## Ag2 Cd1 Ge1 Se2 Te2 (C2)
HSE06 results
theoretical bandgap: 0.95 eV

## Nb2 Te3 (C2/m), F interstitial (F$_\text{i}$)
r2SCAN results
E$_{bind}$ (single F interstitial): 3.06 eV
V(host + one F atom) − V(host): 68.9 Å^3
change in total cell magnetisation on addition of one fluorine atom: -1.49 Bohr magnetons

## Mn1 Pt6 Ta1 (P4/mmm)
r2SCAN results
shear elastic modulus: 102 GPa
Young's modulus E: 270 GPa

## Au1 Na2 (I4/mcm)
r2SCAN results
compression modulus: 27 GPa

## O3 Rb2 Sn2 (R$\bar{3}$m)
rev-vdW-DF2 results
theoretical density: 4.64 g/cm^3
formation energy with respect to competing phases: 5 meV atom⁻¹

## N3 Y1 Zr2 (I4/mmm), dilute limit of Cu doping
r2SCAN results
ΔH$_{sol}$(Cu): 1.61 eV
enthalpy of solution of Cu at saturation: 1.61 eV
relaxation volume of the Cu solute: 0.2 Å^3
heat of solution at saturation minus that from the element: 0.00 eV

## Cs2 Ge1 Se3 (C2/m)
HSE06+D3 results
theoretical direct gap E$_g$^dir: 2.83 eV
theoretical E$_g$ (with SOC): 2.68 eV
theoretical density: 4.46 g/cm^3
formation energy with respect to competing phases: -33 meV atom⁻¹
expt.: Cs2 Ge1 Se3 (monoclinic): density 4.248 g/cm³ (X-ray density)

## Cu2ZnSiTe2Se2 (C2)
a search for surface states (r2SCAN+rVV10) results
remark: a learned potential puts a cut that couldn't be used 0.07 J/m² lower
theoretical portion of the bandgap spanned by surface states: 0.84 eV

## Lu1 O6 Sb1 Sn1 (P312)
an optimally tuned hybrid (PBE-based) results
tuned amount of Fock exchange in the short range: 26.3 %
spread of the Wannier function used for tuning: 0.91 Å²

## wolframite-type ScNbO$_4$, gap: G0W0, wavelength: 589, thickness: 500
G0W0@r2SCAN results
theoretical G₀W₀ quasiparticle gap to which the spectrum is aligned: 5.57 eV
expt.: optical gap 4.8 eV (from a fit with excitons, not a Tauc plot, at room temperature, by diffuse reflectance, on a powder)

## Fe1 La1 Rh1 Si2 (P4/nmm)
r2SCAN results
surface energy for the energetically favored orientation and termination: 0.95 J m⁻²

## Co4 Mn3 Si1 (I4/mmm), (114)-oriented surface
r2SCAN results
E$_{ad}$ of F using r²SCAN: -1.402 eV

## Bi2 Er6 Mn1 (P$\bar{6}$2m)
r2SCAN results
cell volume per atom: 27.8 A^3/atom

## Bi2 S2 Se1 (R$\bar{3}$m)
r2SCAN+rVV10 results
heat of formation: -0.41 eV/atom

## DyWB4 (Pbam)
a learned potential, on slabs that it relaxed and DFT didn't results
area-weighted surface energy of the Wulff shape (MLIP-relaxed slabs, no DFT relaxation): 2.88 J m⁻²
surface area share of the dominant form in the equilibrium morphology (slabs relaxed by ML potential, not DFT): 33 %
flatness of the Wulff polyhedron based on surface slabs relaxed only with a machine-learned force field: 1.03
Wulff shape elongation (MLIP-relaxed slabs, no DFT relaxation): 1.031
sphericity of the equilibrium crystal shape from slabs relaxed with a machine-learning potential rather than DFT: 0.95

## Ga1 N1 O1 Zn1 (Pmc2$_1$)
r2SCAN results
heat of formation: -1.08 eV/atom

## Ag1 Cd1 Cu1 Si1 Te4 (I$\bar{4}$)
r2SCAN+rVV10 results
theoretical density: 5.84 g/cm^3
formation energy with respect to competing phases: 11 meV atom⁻¹
cohesive energy: 3.11 eV/atom

## Ta3V7Si6 (Cm), (010) surface
r2SCAN results
specific surface energy: 2.41 J m⁻²

## Ca1 Mg1 Pb1 (Pnma)
r2SCAN results
magnetization M: 0.00 μB per atom

## B2 Co3 Zr1 (P6/mmm), (11$\bar{2}$1)-oriented surface
r2SCAN results
workfunction: 4.59 eV

## Hf3 In3 Ir2 (P$\bar{6}$2m)
r2SCAN results
heat of formation: -0.70 eV/atom

## Ca1 Ir2 Nb2 (I4/mmm), (104)-oriented surface
r2SCAN+rVV10 results
specific surface energy: 2.05 J m⁻²

## Tc1 Zn4 Zr5 (P4/mmm), (001)-oriented surface
RPBE results
remark: on the Zr side of (001), C next to Tc and Zr, O to Zr
DFT-RPBE CO$_2$ dissociation barrier relative to the adsorbed molecule: 0.54 eV

## Nb1 O8 Rb3 (I$\bar{4}$2m)
r2SCAN+rVV10 results
A({001})/A$_{total}$ from the Wulff construction: 6.7 %